Simulation summary

vdW-DF-cx predicts that 413 MAX phase Ti4AlN3 has a theoretical VBM–CBM gap of 0.00 eV. Measurements on it find a band gap of 0 eV (a metal, no gap).
PBE+D3(BJ) gives HfPtS4 (space group P2/m) an E_form of -0.99 eV per atom.
MACE-MPA-0 (machine-learned potential) predicts that V2NbCN2 (space group Pm) has a K0 of 270 GPa.
PBEsol gives Lu2Si2O7 (space group C2/m) a volumetric mass density of 6.255 g cm⁻³, an average nearest-neighbour interatomic distance of 1.736 Å, a unit-cell edge length a of 6.736 Å, a cell length b of 8.820 Å, a cell length c of 4.734 Å and a β (conventional cell) of 102.1 degrees. Measurements on Lu2Si2O7 (C2/m) find a density of 6.02 g/cm³ (type C (monoclinic), powder, 293 K, pycnometer) and a = 6.762, b = 8.835, c = 4.711 Å (293 K, X-ray diffraction, on the paper's own axes).